Calculated properties

When Si0.5Ge0.5 (diamond-type random alloy, Fd-3m) is measured, the highest zone-centre phonon is 490 cm⁻¹ (film, 300 K, Raman scattering). GFN1-xTB (tight binding) gives SiGe (P3m1, #156) (under uniaxial strain of +2% in the [0001] direction, other dimensions fixed) (remark: without LO-TO splitting) a maximum zone-center phonon frequency (no LO-TO splitting) of 420 cm-1.
MACE-MPA-0 (machine-learned potential) predicts that Sn2GeSiO8 (Pmmm, #47) (remark: without LO-TO splitting) has a maximum zone-center phonon frequency (no LO-TO splitting) of 855 cm-1.
PBE+D3(BJ) gives Ga4SeS3 (P3m1) (-2.4% biaxial strain in the (0001) plane, other dimensions held) (remark: without LO-TO splitting) a maximum zone-center phonon frequency (no LO-TO splitting) of 366 cm-1.
When unstrained InP (zinc blende, F-43m) is measured, the highest zone-centre phonon is 302 cm⁻¹ (confocal micro-Raman). PET-MAD-S 1.6+D3(BJ) (machine-learned potential) gives cubic indium phosphide (F-43m, #216) (uniaxial strain ∥ [111]: +2%) (remark: without LO-TO splitting) a maximum zone-center phonon frequency (no LO-TO splitting) of 295 cm-1.